{"compound": "SrVHO2", "space_group": "P4/mmm", "system": "double counting: following, kelvin: 600", "method": "PBEsol+DMFT at 600 K, paramagnetic", "DMFT spectral gap in the paramagnetic state [eV]": 0.0, "mass enhancement m*/m from DFT+DMFT": 5.4, "DMFT Sommerfeld coefficient C_el/T per formula unit [mJ/(mol K²)]": 29.6, "largest long-lived local moment along one axis in paramagnetic DMFT [μ_B]": 1.8, "maximum root-mean-square z component of the instantaneous local moment in DMFT [μ_B]": 2.19}
{"compound": "TlHg2GaSe4", "space_group": "I222", "system": "gap: HSE06, wavelength: 589, thickness: 500", "method": "r2SCAN with independent particles and HSE06's gap, where absorption reaches 1 per μm", "remark": "by direct transitions alone, 0.73 eV above the indirect gap", "photon energy at which the absorption coefficient reaches 1 μm⁻¹ [eV]": 2.53}
{"compound": "MgBeI4", "space_group": "I41/a", "method": "r2SCAN", "density ρ [g/cm3]": 3.94, "formation energy ΔE_cp relative to the most competing phases [meV/atom]": 44, "E_coh [eV/atom]": 2.66}
{"compound": "ScCuSn", "space_group": "P63mc", "system": "non-spin-polarized", "method": "r2SCAN", "volume per atom [Å^3/atom]": 19.1}
{"compound": "Bi2CoFeO6", "space_group": "I4mm", "method": "r2SCAN+U", "ΔE_f [eV/atom]": -1.39}
{"compound": "GdMgNi4", "space_group": "F-43m", "method": "r2SCAN", "density ρ [g/cm3]": 8.19, "formation energy ΔE_cp relative to the most competing phases [meV/atom]": -44, "E_coh [eV/atom]": 4.37, "DOS at E_F [per eV per atom]": 0.51}
{"compound": "LaAgAs2", "space_group": "P4/nmm", "method": "r2SCAN", "ΔE_f [eV/atom]": -0.94}
{"compound": "CsRbF2", "space_group": "R-3m", "method": "r2SCAN", "calculated electronic band gap [eV]": 6.26}
{"compound": "Na2GeVO5", "space_group": "P4/nmm", "method": "HSE06", "volume per atom [Å^3/atom]": 12.5}
{"compound": "NaTiCl4", "space_group": "P21/c", "method": "r2SCAN+U", "volume per atom [Å^3/atom]": 23.9}
{"compound": "chalcostibite CuSbS2", "lab value": "formation enthalpy -127 kJ/mol (at 298 K, by electromotive force measurements)", "method": "r2SCAN+D4", "ΔE_f [eV/atom]": -0.33}
{"compound": "BaCuFeSe3", "space_group": "C2221", "method": "r2SCAN", "density ρ [g/cm3]": 5.46, "formation energy ΔE_cp relative to the most competing phases [meV/atom]": -28, "E_coh [eV/atom]": 4.10}
{"compound": "Li5Ta4Ir9Al2", "space_group": "R3m", "method": "PBE", "total magnetic moment per atom [μB/atom]": 0.00}
{"compound": "Y2VO4(PO4)", "space_group": "I-4m2", "method": "r2SCAN+U", "calculated electronic band gap [eV]": 3.46}
{"compound": "CsK2FeO4", "space_group": "Fmm2", "method": "r2SCAN+U", "total magnetic moment per atom [μB/atom]": 0.00}
{"compound": "CdS2O7", "space_group": "P21", "method": "r2SCAN", "volume per atom [Å^3/atom]": 15.1}
{"compound": "AuInTe2", "space_group": "I-42m", "method": "r2SCAN+rVV10", "shear modulus G [GPa]": 9, "Young modulus [GPa]": 24}
{"compound": "BiPaO4", "space_group": "I41/amd", "method": "HSE06", "calculated smallest valence-to-conduction band separation at the same k-point [eV]": 3.70}
{"compound": "KSi2BS6", "space_group": "P1", "system": "wavelength: 1064", "method": "crystal optics for second-harmonic generation (r2SCAN's bands, shifted to HSE06's gap)", "optical anisotropy Δn (1064 nm)": 0.055, "short-wavelength phase-matching limit of the SHG output [nm]": 578}
{"compound": "K2HgTe", "space_group": "Fm-3m", "method": "HSE06", "calculated electronic band gap [eV]": 2.37}
{"compound": "ZrTi2Ru", "space_group": "P4/nmm", "method": "PBEsol", "ΔE_f [eV/atom]": -0.37}
{"compound": "ordered Sr0.5Ca0.5F2", "space_group": "P4/mmm", "system": "compare: mixture", "method": "LDA", "calculated LDA band gap [eV]": 6.95}
{"compound": "Cu2S", "space_group": "P43212", "lab value": "Cu2S (P21/c): band gap 1.2 eV (p-type)", "method": "r2SCANh", "calculated electronic band gap [eV]": 1.56}
{"compound": "ZrPdH3", "space_group": "Cmcm", "method": "r2SCAN", "total magnetic moment per atom [μB/atom]": 0.00}
{"compound": "NaSr4N2I3", "space_group": "R3m", "method": "HSE06 under pressure (with r2SCAN's cells and pressures)", "dE_g/d(ln V) (HSE06) [eV]": -4.50}
{"compound": "CsTaS3", "space_group": "Pna21", "method": "HSE06", "calculated smallest valence-to-conduction band separation at the same k-point [eV]": 1.15}
{"compound": "Ba5OTe4", "space_group": "P4/nmm", "method": "r2SCAN", "total magnetic moment per atom [μB/atom]": 0.00}
{"compound": "MnCN2", "space_group": "R-3m", "method": "r2SCAN", "E(lowest collinear) − E(spin spiral) [meV per magnetic atom]": 0.0, "magnitude of the spin-spiral wave vector q [° per nm]": 0, "deviation from collinearity of the nearest mutually rotated spins in the spin spiral [°]": 0.00, "share of the cost of twisting the spins removed by exchange frustration [%]": 40}
{"compound": "GdRhP", "space_group": "I41md", "method": "r2SCAN", "remark": "the magnetic order is undecided", "largest atomic magnetic moment [μ_B]": 7.05, "magnetic polarization J [T]": 0.00, "absolute DOS spin polarization at E_F [%]": 0.0, "E(lowest non-FM order) − E(FM) [meV per magnetic atom]": -1}
{"compound": "NaVWCl6", "space_group": "P312", "method": "r2SCAN+U", "density ρ [g/cm3]": 3.32}
{"compound": "Cs3NiO2(O2)2", "space_group": "P-1", "method": "r2SCAN+U", "volume per atom [Å^3/atom]": 26.6}
{"compound": "WSe4", "space_group": "C2/c", "method": "r2SCAN+rVV10", "total magnetic moment per atom [μB/atom]": 0.00}